At the rSCAN level, lonsdaleite (C) in P6₃/mmc, no. 194 (-1.5% (101̄0) biaxial strain) shows a calculated minimum direct energy gap of 4.891 eV. Measurements on unstrained C (Fd-3m) find a smallest direct gap of 7.3 eV (ultraviolet reflectance with Kramers-Kronig analysis).